Simulation summary

Mn₄Bi₃Sb [P6₃/mmc] by DFT-r2SCAN → largest atomic moment 4.09 μB, magnetisation 0.96 T, size of the spin polarisation at Fermi level 16 %, lead of parallel spins over the best other order 167 meV per magnetic atom
U₃CS [P3m1] by DFT-r2SCAN (remark: the magnetic order is undecided) → largest atomic moment 1.90 μB, magnetisation 0.00 T, size of the spin polarisation at Fermi level 0.0 %, lead of parallel spins over the best other order -1.5 meV per magnetic atom
YbTaO4 [P2/c] by DFT-r2SCAN (remark: the magnetic order is undecided) → largest atomic moment 0.94 μB, magnetisation 0.16 T, lead of parallel spins over the best other order 0.0 meV per magnetic atom; vs experimental value: saturation moment per atom 0.249 μB (M' monoclinic, powder, isothermal magnetization up to 14 T)
MnCrSe₂ [P3̄m1] by DFT-PBE → largest atomic moment 3.97 μB, magnetisation 0.16 T, size of the spin polarisation at Fermi level 99 %, lead of parallel spins over the best other order -71 meV per magnetic atom
K₄CrSe₂Cl₃ [P3m1] by r2SCAN+rVV10 (remark: the magnetic order is undecided) → largest atomic moment 3.12 μB, magnetisation 0.13 T, lead of parallel spins over the best other order 0.0 meV per magnetic atom
clinopyroxene NaMnGe₂O₆ by r2SCAN+U+rVV10 → largest atomic moment 3.36 μB, magnetisation 0.41 T, lead of parallel spins over the best other order 2 meV per magnetic atom; vs experimental value: ordered moment 1.92 μB (for Mn, 3 K, neutron powder diffraction)
Ca2CrNbO6 [P21/c] by r2SCAN+U → largest atomic moment 2.39 μB, magnetisation 0.00 T, lead of parallel spins over the best other order -13 meV per magnetic atom
ThMnNiSi₂ [P4₂/mmc] by DFT-r2SCAN → largest atomic moment 3.18 μB, magnetisation 0.47 T, size of the spin polarisation at Fermi level 17 %, lead of parallel spins over the best other order 23 meV per magnetic atom
GdRu₂Si₂ [I4/mmm] by DFT-r2SCAN → largest atomic moment 7.10 μB, magnetisation 1.00 T, size of the spin polarisation at Fermi level 13 %, lead of parallel spins over the best other order 5 meV per magnetic atom; vs experimental value: ordered moment 6.98 μB (tetragonal ThCr2Si2-type, for Gd, 5 K, neutron powder diffraction), saturation moment per atom 1.4 μB (ThCr2Si2-type tetragonal, forced ferromagnetic, single crystal, 5 K, magnetization)
ordered V₇Se₁.₅S₁₆.₅ [P1] by r2SCAN+rVV10 (remark: the magnetic order is undecided) → largest atomic moment 0.92 μB, magnetisation 0.00 T, lead of parallel spins over the best other order -1 meV per magnetic atom
Li₂MnSeS [I2₁2₁2₁] by DFT-r2SCAN → largest atomic moment 4.16 μB, magnetisation 0.00 T, lead of parallel spins over the best other order -107 meV per magnetic atom
CrVO4 [I41md] by r2SCAN+U+rVV10 → largest atomic moment 2.29 μB, magnetisation 0.60 T, lead of parallel spins over the best other order 20 meV per magnetic atom; vs experimental value: CrVO4 (Cmcm): ordered moment 2.1 μB (powder, for Cr, 4.2 K, low-resolution neutron diffraction)
Li₂Ni₂TiO₅ [Cm] by r2SCAN+U → largest atomic moment 1.66 μB, magnetisation 0.00 T, lead of parallel spins over the best other order -15 meV per magnetic atom
LiCo₅ [C2/m] by DFT-PBE → largest atomic moment 1.80 μB, magnetisation 1.49 T, size of the spin polarisation at Fermi level 70 %, lead of parallel spins over the best other order 132 meV per magnetic atom
EuSiF₆ [R3̄] by DFT-PBE → largest atomic moment 6.75 μB, magnetisation 0.60 T, lead of parallel spins over the best other order 0.0 meV per magnetic atom
Rb₂MgCrF₆ [Cmmm] by r2SCAN+U → largest atomic moment 3.12 μB, magnetisation 0.00 T, lead of parallel spins over the best other order -2.2 meV per magnetic atom
Gd6CoTe2 [P-62m] by DFT-r2SCAN → largest atomic moment 7.45 μB, magnetisation 2.20 T, size of the spin polarisation at Fermi level 5 %
LaMnGe₃ [P6₃/mmc] by DFT-PBE → largest atomic moment 2.30 μB, magnetisation 0.24 T, size of the spin polarisation at Fermi level 10 %, lead of parallel spins over the best other order 19 meV per magnetic atom
Mn₆Ir₂N [I4/mmm] by DFT-r2SCAN → largest atomic moment 3.17 μB, magnetisation 0.00 T, size of the spin polarisation at Fermi level 0.0 %, lead of parallel spins over the best other order -345 meV per magnetic atom
LiFeVO₄ [Imma] by DFT-r2SCAN → largest atomic moment 3.47 μB, magnetisation 0.67 T, size of the spin polarisation at Fermi level 100 %, lead of parallel spins over the best other order 8 meV per magnetic atom
NaFe₃O₅ [C2/m] by r2SCAN+rVV10 → largest atomic moment 3.87 μB, magnetisation 0.00 T, lead of parallel spins over the best other order -262 meV per magnetic atom
ordered Zr₁.₅Ti₀.₅Ni [Fmm2] by DFT-r2SCAN → largest atomic moment 0.55 μB, magnetisation 0.08 T, size of the spin polarisation at Fermi level 13 %, lead of parallel spins over the best other order 11 meV per magnetic atom
LuFe3Co2 [P6/mmm] by DFT-PBE → largest atomic moment 2.48 μB, magnetisation 1.38 T, size of the spin polarisation at Fermi level 64 %, lead of parallel spins over the best other order 69.9 meV per magnetic atom
KCr2F6 [I-4m2] by r2SCAN+U → largest atomic moment 3.04 μB, magnetisation 0.00 T, lead of parallel spins over the best other order -14.3 meV per magnetic atom